Simulation summary

We ran r2SCAN+rVV10 on CaSc2In4 (I4/mmm) and found that its N(E) within ~0.2 eV of EF is 0.738 states/eV per atom. We ran HSE on trigonal Al4Fe3Mn2 (P-3m1, trigonal) (at 12 GPa) and found that its volume per atom is 12.6 Å^3/atom. We ran GGA-PBEsol on MgB4 (Pnma) (+1.2% biaxial strain in the (001) plane) and found that its volume per atom is 9.0 Å^3/atom. Measurements on unstrained MgB4 (Pnma) find a volume of 9.04 Å³/atom (diffraction). When Al4Zr2C5 (R-3m) (+1.5% biaxial strain in the (10-10) plane) is calculated with vdW-DF2, the N(E) within ~0.4 eV of EF is 0.164 states/eV per atom. We ran HSE on trigonal Au6La2Si (P-3m1, trigonal) and found that its N(E) within ~0.2 eV of EF is 0.393 states/eV per atom. We ran GGA-PBEsol on orthorhombic Pd3Fe2Mn2 (Imm2, orthorhombic) (remark: doubtful) and found that its volume per atom is 12.7 Å^3/atom. We ran r²SCAN on monoclinic Tl2CaI4 (C2/m, monoclinic) and found that its polycrystalline transverse sound velocity is 1.129 km s⁻¹ and its Debye temperature from elastic wave velocities is 107.0 K. We ran r²SCAN on Ca3ZnTaNbO9 (P3m1) (remark: doubtful) and found that its hole eff. mass (directional harmonic avg.) is 0.879 m0. We ran r2SCAN+SOC on tetragonal Pd2W3 (I4/mmm, tetragonal) (+2% equibiaxial strain in (110)) and found that its calculated Eg is 0.00 eV. When monoclinic NiCo3Fe (P21/m, monoclinic) is calculated with MACE-MPA-0 (machine-learned potential), the volume per atom is 11.2 Å^3/atom. We ran DFT-LDA on trigonal Sn4PtS10 (P-3m1, trigonal) and found that its calculated Eg is 0.52 eV. We ran TPSS on orthorhombic Li3NaK8P4 (Imm2, orthorhombic) (remark: doubtful: it includes the strain energy of another functional's geometry) and found that its E_form is -0.35 eV per atom. When rhombohedral PbLa2I2 (R-3m, rhombohedral) (-1% equibiaxial strain in (001)) is calculated with HSE06+D3, the volume per atom is 40.4 Å^3/atom. When hexagonal Zr3O (P6322, hexagonal) (at 5 GPa) is calculated with GGA-PBEsol, the volume per atom is 16.9 Å^3/atom. As measured, Zr3O (R-3c) at ambient pressure has a volume of 17.83 Å³/atom (diffraction). When monoclinic Ni3Pt4W2 (C2/m, monoclinic) is calculated with HSE, the N(E) within ~0.2 eV of EF is 0.348 states/eV per atom. We ran PBEsol+SOC on tetragonal Pd2Ir (I4/mmm, tetragonal) (at 12 GPa) and found that its N(E) within ~0.2 eV of EF is 1.603 states/eV per atom and its ⟨vF⟩ is 3.037 10⁵ m/s. We ran AM05 on TaTiNbW4Cr (Cm) and found that its N(E) within ~0.4 eV of EF is 0.884 states/eV per atom. We ran r²SCAN on In2GeO2 (I4/mmm) and found that its theoretical density is 6.764 g/cm^3, its mean nearest-neighbor separation is 2.397 angstrom, its lattice parameter a is 3.820 angstrom, its c lattice constant is 11.24 angstrom and its average distance from the In site to its 4 nearest neighbors is 2.195 angstrom. When trigonal HgCd2Mg3Se6 (P3m1, trigonal) is calculated with GGA-PBEsol, the volume per atom is 27.3 Å^3/atom. When orthorhombic BiTiTa2 (Cmcm, orthorhombic) (in the Hf2TiBi lattice) is calculated with GGA-PBEsol, the mean nearest-neighbor separation is 2.926 angstrom and the average distance from the Ta site to its 12 nearest neighbors is 3.008 angstrom. We ran GGA-PBEsol on trirutile VTa2O6 (+1% equibiaxial strain in (100)) (remark: not the ground state) and found that its volume per atom is 11.4 Å^3/atom. Measurements on unstrained VTa2O6 (P42/mnm) find a volume of 11.05 Å³/atom (diffraction). When trigonal Ti3SSe3Te2 (P3m1, trigonal) is calculated with rev-vdW-DF2, the N(E) within ~0.2 eV of EF is 0.422 states/eV per atom. When CdMnS2 (R3m) is calculated with SevenNet-0+D3(BJ) (machine-learned potential) (remark: not the ground state), the E_form is -0.66 eV per atom. When Cu2CdSnS2Se2 (Amm2) is calculated with HSE, the calculated Eg is 0.99 eV.